Q: What does DFT (r2SCAN) give for Al2Pd9Ti in P4/mmm, no. 123 (remark: metallic, and in good metals electrons carry most of the heat)?
A: The K/G is 2.79, the vl is 5.22 km s⁻¹, the transverse sound velocity is 2.57 km s⁻¹, the mean sound velocity vm is 2.89 km s⁻¹, the Debye temp. is 352 K and the κL,min is 0.97 W/m·K.

Task: estimate the DFT (r2SCAN) result for Zr2ScP in Cmcm, no. 63 (remark: metallic, and in good metals electrons carry most of the heat).
Answer: K/G 1.86, vl 5.78 km s⁻¹, transverse sound velocity 3.23 km s⁻¹, mean sound velocity vm 3.60 km s⁻¹, Debye temp. 393 K and κL,min 0.92 W/m·K

Task: estimate the r2SCAN+U result for corkite (PbFe3PO14SH6).
Answer: K/G 1.55, vl 5.62 km s⁻¹, transverse sound velocity 3.31 km s⁻¹, mean sound velocity vm 3.66 km s⁻¹, Debye temp. 507 K and κL,min 1.5 W/m·K

Q: What does DFT (r2SCAN) give for Al2Nb3HfC2 in P3m1, no. 156 (remark: metallic, and in good metals electrons carry most of the heat)?
A: The K/G is 1.45, the vl is 6.73 km s⁻¹, the transverse sound velocity is 4.03 km s⁻¹, the mean sound velocity vm is 4.46 km s⁻¹, the Debye temp. is 539 K and the κL,min is 1.4 W/m·K.

Task: estimate the DFT (r2SCAN) result for AuRu4Sc5 in P4/mmm, no. 123 (remark: metallic, and in good metals electrons carry most of the heat).
Answer: K/G 2.41, vl 5.22 km s⁻¹, transverse sound velocity 2.70 km s⁻¹, mean sound velocity vm 3.02 km s⁻¹, Debye temp. 351 K and κL,min 0.90 W/m·K

Task: estimate the DFT (r2SCAN) result for LaPd4CuGa2 in R-3m (remark: metallic, and in good metals electrons carry most of the heat).
Answer: K/G 4.67, vl 4.02 km s⁻¹, transverse sound velocity 1.64 km s⁻¹, mean sound velocity vm 1.86 km s⁻¹, Debye temp. 214 K and κL,min 0.61 W/m·K

Task: estimate the DFT (r2SCAN) result for zircon-type terbium arsenate.
Answer: K/G 2.42, vl 5.98 km s⁻¹, transverse sound velocity 3.08 km s⁻¹, mean sound velocity vm 3.45 km s⁻¹, Debye temp. 435 K and κL,min 1.2 W/m·K

Task: estimate the DFT (r2SCAN) result for GaIrCoTi in F-43m, no. 216 (remark: metallic, and in good metals electrons carry most of the heat).
Answer: K/G 2.38, vl 5.37 km s⁻¹, transverse sound velocity 2.79 km s⁻¹, mean sound velocity vm 3.12 km s⁻¹, Debye temp. 390 K and κL,min 1.1 W/m·K

Q: What does DFT (r2SCAN) give for SnAlPd4Y2 in P-3m1, no. 164 (remark: metallic, and in good metals electrons carry most of the heat)?
A: The K/G is 2.94, the vl is 4.56 km s⁻¹, the transverse sound velocity is 2.21 km s⁻¹, the mean sound velocity vm is 2.48 km s⁻¹, the Debye temp. is 274 K and the κL,min is 0.69 W/m·K.

Task: estimate the DFT (r2SCAN) result for MoHfGe in Pnma, no. 62 (remark: metallic, and in good metals electrons carry most of the heat).
Answer: K/G 1.85, vl 5.36 km s⁻¹, transverse sound velocity 3.00 km s⁻¹, mean sound velocity vm 3.34 km s⁻¹, Debye temp. 386 K and κL,min 0.95 W/m·K

Q: What does DFT (r2SCAN) give for Sr3Pd20P6 in Fm-3m (remark: metallic, and in good metals electrons carry most of the heat)?
A: The K/G is 3.85, the vl is 4.58 km s⁻¹, the transverse sound velocity is 2.01 km s⁻¹, the mean sound velocity vm is 2.27 km s⁻¹, the Debye temp. is 268 K and the κL,min is 0.75 W/m·K.

Q: What does DFT (r2SCAN) give for SrMoO4 (strontium molybdate) in P2_1/c, no. 14?
A: The K/G is 2.26, the vl is 4.45 km s⁻¹, the transverse sound velocity is 2.35 km s⁻¹, the mean sound velocity vm is 2.63 km s⁻¹, the Debye temp. is 313 K and the κL,min is 0.82 W/m·K.
Experimentally, SrMoO4 (I41/a) has a longitudinal speed of sound of 5.079 km/s (Hill average from single-crystal elastic constants, ultrasonic pulse), a transverse speed of sound of 2.83 km/s (298 K, Hill average from single-crystal elastic constants, ultrasonic pulse) and a Debye temperature of 373 K (calorimetric, relaxation calorimetry).

Task: estimate the DFT (r2SCAN) result for Ru6ScAs4 in P-6m2, no. 187 (remark: metallic, and in good metals electrons carry most of the heat).
Answer: K/G 2.33, vl 6.05 km s⁻¹, transverse sound velocity 3.16 km s⁻¹, mean sound velocity vm 3.53 km s⁻¹, Debye temp. 426 K and κL,min 1.1 W/m·K

Task: estimate the DFT (r2SCAN) result for Mo2OsB2 in Pnnm (remark: metallic, and in good metals electrons carry most of the heat).
Answer: K/G 2.00, vl 6.83 km s⁻¹, transverse sound velocity 3.74 km s⁻¹, mean sound velocity vm 4.17 km s⁻¹, Debye temp. 557 K and κL,min 1.6 W/m·K

Task: estimate the DFT (r2SCAN) result for AgMg4Y5 in P4/mmm, no. 123 (remark: metallic, and in good metals electrons carry most of the heat).
Answer: K/G 1.90, vl 4.49 km s⁻¹, transverse sound velocity 2.50 km s⁻¹, mean sound velocity vm 2.78 km s⁻¹, Debye temp. 277 K and κL,min 0.59 W/m·K

Q: What does r2SCAN+U give for Sr4FeNbO8 in Cmmm?
A: The K/G is 1.86, the vl is 6.55 km s⁻¹, the transverse sound velocity is 3.66 km s⁻¹, the mean sound velocity vm is 4.08 km s⁻¹, the Debye temp. is 502 K and the κL,min is 1.3 W/m·K.

Q: What does DFT (r2SCAN) give for Ba2HoNbO6 in Fm-3m?
A: The K/G is 1.72, the vl is 6.25 km s⁻¹, the transverse sound velocity is 3.58 km s⁻¹, the mean sound velocity vm is 3.97 km s⁻¹, the Debye temp. is 480 K and the κL,min is 1.2 W/m·K.

Q: What does DFT (r2SCAN) give for Al4Pt4Y3 in Immm, no. 71 (remark: metallic, and in good metals electrons carry most of the heat)?
A: The K/G is 3.65, the vl is 4.33 km s⁻¹, the transverse sound velocity is 1.94 km s⁻¹, the mean sound velocity vm is 2.19 km s⁻¹, the Debye temp. is 245 K and the κL,min is 0.64 W/m·K.

Task: estimate the DFT (r2SCAN) result for Rh2Mg2Y in P4/mbm, no. 127 (remark: metallic, and in good metals electrons carry most of the heat).
Answer: K/G 2.13, vl 4.98 km s⁻¹, transverse sound velocity 2.67 km s⁻¹, mean sound velocity vm 2.98 km s⁻¹, Debye temp. 339 K and κL,min 0.84 W/m·K

Task: estimate the DFT (r2SCAN) result for Ga8Ni4Ca in I4/mmm, no. 139 (remark: metallic, and in good metals electrons carry most of the heat).
Answer: K/G 1.80, vl 5.31 km s⁻¹, transverse sound velocity 3.00 km s⁻¹, mean sound velocity vm 3.34 km s⁻¹, Debye temp. 410 K and κL,min 1.1 W/m·K

Q: What does DFT (r2SCAN) give for Ni6SrSi4 in P-6m2, no. 187 (remark: metallic, and in good metals electrons carry most of the heat)?
A: The K/G is 2.30, the vl is 6.31 km s⁻¹, the transverse sound velocity is 3.31 km s⁻¹, the mean sound velocity vm is 3.70 km s⁻¹, the Debye temp. is 470 K and the κL,min is 1.3 W/m·K.

Q: What does DFT (r2SCAN) give for ReGd2O5 in P4/n, no. 85?
A: The K/G is 2.16, the vl is 5.05 km s⁻¹, the transverse sound velocity is 2.70 km s⁻¹, the mean sound velocity vm is 3.02 km s⁻¹, the Debye temp. is 381 K and the κL,min is 1.0 W/m·K.

Task: estimate the DFT (r2SCAN) result for LaScIn in P4/nmm (remark: metallic, and in good metals electrons carry most of the heat).
Answer: K/G 3.07, vl 3.63 km s⁻¹, transverse sound velocity 1.73 km s⁻¹, mean sound velocity vm 1.95 km s⁻¹, Debye temp. 186 K and κL,min 0.41 W/m·K

Q: What does DFT (r2SCAN) give for Zr2N2S in P-3m1?
A: The K/G is 1.98, the vl is 7.15 km s⁻¹, the transverse sound velocity is 3.92 km s⁻¹, the mean sound velocity vm is 4.37 km s⁻¹, the Debye temp. is 533 K and the κL,min is 1.4 W/m·K.

Task: estimate the DFT (r2SCAN) result for Pt6MnY in P4/mmm, no. 123 (remark: metallic, and in good metals electrons carry most of the heat).
Answer: K/G 2.65, vl 4.24 km s⁻¹, transverse sound velocity 2.12 km s⁻¹, mean sound velocity vm 2.38 km s⁻¹, Debye temp. 281 K and κL,min 0.74 W/m·K

Q: What does DFT (r2SCAN) give for Ga4PdIr3Ca2 in P-4m2, no. 115 (remark: metallic, and in good metals electrons carry most of the heat)?
A: The K/G is 3.79, the vl is 4.23 km s⁻¹, the transverse sound velocity is 1.87 km s⁻¹, the mean sound velocity vm is 2.11 km s⁻¹, the Debye temp. is 239 K and the κL,min is 0.64 W/m·K.

Q: What does DFT (r2SCAN) give for Mo4Nb5Ta2 in C2/m, no. 12 (remark: metallic, and in good metals electrons carry most of the heat)?
A: The K/G is 3.60, the vl is 5.21 km s⁻¹, the transverse sound velocity is 2.34 km s⁻¹, the mean sound velocity vm is 2.64 km s⁻¹, the Debye temp. is 306 K and the κL,min is 0.83 W/m·K.

Q: What does DFT (r2SCAN) give for CoCaBaN2 in C2/m, no. 12?
A: The K/G is 2.32, the vl is 4.45 km s⁻¹, the transverse sound velocity is 2.33 km s⁻¹, the mean sound velocity vm is 2.60 km s⁻¹, the Debye temp. is 290 K and the κL,min is 0.71 W/m·K.

Task: estimate the DFT (r2SCAN) result for Ni4FeS4 in I-42m (remark: metallic, and in good metals electrons carry most of the heat).
Answer: K/G 2.33, vl 5.36 km s⁻¹, transverse sound velocity 2.80 km s⁻¹, mean sound velocity vm 3.13 km s⁻¹, Debye temp. 379 K and κL,min 1.0 W/m·K

Q: What does DFT (r2SCAN) give for Zn3(BO3)(PO4) in Cm?
A: The K/G is 2.74, the vl is 5.90 km s⁻¹, the transverse sound velocity is 2.92 km s⁻¹, the mean sound velocity vm is 3.28 km s⁻¹, the Debye temp. is 440 K and the κL,min is 1.3 W/m·K.

Q: What does DFT (r2SCAN) give for YLa6Ca in P4/mmm, no. 123 (remark: metallic, and in good metals electrons carry most of the heat)?
A: The K/G is 1.33, the vl is 3.06 km s⁻¹, the transverse sound velocity is 1.87 km s⁻¹, the mean sound velocity vm is 2.07 km s⁻¹, the Debye temp. is 182 K and the κL,min is 0.33 W/m·K.

Q: What does r2SCAN+rVV10 give for BaHfBi2 in R-3m (remark: metallic, and in good metals electrons carry most of the heat)?
A: The K/G is 1.83, the vl is 3.11 km s⁻¹, the transverse sound velocity is 1.75 km s⁻¹, the mean sound velocity vm is 1.95 km s⁻¹, the Debye temp. is 180 K and the κL,min is 0.35 W/m·K.